Calculated properties

When ScY2AlO6 (Cm) is calculated with DFT-PBE, the formation energy is -3.29 eV/atom.
When Al2AgNi (R-3m) is calculated with WC, the formation energy is -0.24 eV/atom.
We ran DFT-PBE on SrTiO3 (Amm2) (remark: doubtful: it includes the strain energy of another functional's geometry) and found that its formation energy is -3.13 eV/atom. Measurements on SrTiO3 (Pm-3m) find a formation enthalpy of -400.9 kcal/mol (298 K).
We ran SevenNet-l3i5 (machine-learned potential) on BiBaO2Br (I4mm) and found that its formation energy is -1.88 eV/atom.
When TiZrHfO6 (Imm2) is calculated with MACE-MPA-0 (machine-learned potential), the formation energy is -3.33 eV/atom.
When Pb2ScTaO6 (lead scandium tantalum oxide) (P4/mmm) is calculated with DFT-PBE, the formation energy is -2.34 eV/atom.
We ran DFT-PBE on ordered AlP0.75As0.25 (Amm2) and found that its formation energy is -0.59 eV/atom.
We ran DFT (r2SCAN) on ordered Ta0.5Nb0.5Co3 (P-6m2) and found that its formation energy is -0.04 eV/atom.
We ran r2SCAN+rVV10 on MoW2S6 (P3m1) and found that its formation energy is -1.02 eV/atom.
We ran DFT (r2SCAN) on ScLaB2Te6 (R-3) and found that its formation energy is -0.55 eV/atom.
When SnPbBr4 (R-3m) is calculated with DFT (LDA), the formation energy is -1.20 eV/atom.
We ran TPSS on TlTe (thallium monotelluride) (I4/mcm) (remark: doubtful: it includes the strain energy of another functional's geometry) and found that its formation energy is -0.25 eV/atom. When TlTe (I4/mcm) is measured, the formation enthalpy is -45 kJ/mol (at 298 K, by electromotive force measurements).
When ordered Sn0.5Ge0.25Si0.25O2 (R3m) is calculated with LAK (remark: doubtful: it includes the strain energy of another functional's geometry), the formation energy is -1.90 eV/atom.
We ran DFT-PBEsol on L12 Cu3Pd (Pm-3m) (started as P4/mmm (form 2)) (remark: doubtful: it includes the strain energy of another functional's geometry) and found that its formation energy is -0.08 eV/atom.
When NbV2TiO8 (Cmm2) is calculated with DFT-PBEsol, the formation energy is -2.69 eV/atom.
When VAu2CS (P-6m2) is calculated with DFT (LDA), the formation energy is 0.68 eV/atom.